[r²SCAN] In2NSb (space group R3m), (11-20) surface, 7.8 Å film: work function = 4.3 eV
[PBE] orthorhombic CdIn (space group Cmmm), (010) facet, thickness t = 18.9 Å: work function = 4.0 eV
[PBEsol] CuInAl (space group Fmmm), (110) surface, 4.4 Å film: work function = 4.3 eV
[r²SCAN] CoFe, (110)-oriented film, roughly 10 Å in thickness, outermost Co sites occupied by Ti (remark: doubtful): work function = 4.5 eV
[PW91] rock-salt indium nitride (space group Fm-3m), (001) facet, thickness t = 9.3 Å: work function = 4.2 eV
[PBE] C4As3PTe2, sheet (remark: doubtful): work function = 4.6 eV
[PBE] orthorhombic Ba₂CuO₃ (space group Immm), (001) facet, thickness t = 6.5 Å: work function = 1.2 eV
[PBEsol] monoclinic Be₃Cu (space group C2/m), (001) facet, thickness t = 19.3 Å: work function = 4.5 eV
[PBEsol] MnP-type palladium monosilicide (space group Pnma), (100) facet, thickness t = 11.1 Å: work function = 4.9 eV
[AM05] Bi₃S₆Sb, neutral Bi-site vacancy (V_Bi) (site 3 of 3) in a sheet, 30 atoms per supercell (remark: doubtful): work function = 5.2 eV
[LDA] orthorhombic Cu₅Mg₃ (space group Amm2), (010) facet, thickness t = 12.0 Å: work function = 4.4 eV
[r2SCAN+rVV10] TaS2 (space group R-3m), sheet, 2 layers: work function = 5.1 eV [measured: TaS2 (P63/mmc): work function 5.6 eV]
[PBE] CIY, neutral Y-on-I antisite defect (Y_I) in a sheet, 24 atoms per supercell (remark: doubtful): work function = 4.4 eV
[PBEsol] ScNbC2 (space group R-3m), (11-20) surface, 7.9 Å film: work function = 3.8 eV
[PBEsol] C11b CuHf₂, (100) facet, thickness t = 4.7 Å: work function = 3.7 eV
[RPBE] titanium dioxide (TiO₂), (110)-oriented film, roughly 8 Å in thickness, outermost O sites occupied by Se (remark: doubtful): work function = 4.4 eV
[PBEsol] C54-titanium disilicide, (010) facet, thickness t = 10.3 Å: work function = 4.7 eV [measured: TiSi2 (Fddd): work function 3.95 eV]
[rev-vdW-DF2] orthorhombic N₂NbTa (space group Imm2), (100) facet, thickness t = 4.4 Å: work function = 4.2 eV
[WC] iron diantimonide (FeSb₂), (010)-oriented film, roughly 13 Å in thickness, outermost Sb sites occupied by As: work function = 4.5 eV
[PBE] Ru2FePb (space group Fm-3m), (110) surface, 11.0 Å film: work function = 4.4 eV
[PBEsol] HfZrSi2 (space group Pmc21), (010) surface, 15.7 Å film: work function = 3.9 eV
[PBE] rock-salt zirconium nitride, (001) facet, thickness t = 9.2 Å: work function = 2.1 eV [measured: ZrN (Fm-3m): work function 3.9 eV]
[PBE] orthorhombic HfO₄W (space group Pmn2₁), (100) facet, thickness t = 7.6 Å: work function = 2.9 eV
[optB86b-vdW] B20 cobalt monogermanide (space group P2₁3), (001) facet, thickness t = 9.3 Å: work function = 4.7 eV
[PBEsol] tetragonal Cu₃NiRu (space group I4mm), (110) facet, thickness t = 3.6 Å: work function = 4.8 eV
[r²SCAN] orthorhombic cobalt monoboride (CoB) (space group Pnma), (001) facet, thickness t = 5.8 Å: work function = 5.2 eV
[AM05] hexagonal MoSb₂W (space group P-6m2), (11-20) facet, thickness t = 7.1 Å: work function = 4.3 eV
[PBEsol] NiAs-type vanadium phosphide, (11-20) facet, thickness t = 12.4 Å: work function = 4.5 eV
[revPBE] tetragonal CoSi₂TiZr (space group I-4m2), (100) facet, thickness t = 5.6 Å: work function = 3.5 eV
[LDA] trigonal Al₃CoNi₂ (space group P-3m1), (10-10) facet, thickness t = 14.0 Å: work function = 4.5 eV
[r²SCAN] IrCoGeSi (space group P21), (100) surface, 9.3 Å film: work function = 4.6 eV
[vdW-DF-cx] fluorite-type CoSi2 (space group Fm-3m), (111) surface, 12.3 Å film: work function = 5.1 eV [measured: CoSi2 (Fm-3m): work function 4.4 eV]